We ran r²SCANh on normal spinel MgAl2O4 and found that its volume is 9.4 Å³/atom. Experiment gives it a volume of 9.87 Å³/atom (diffraction).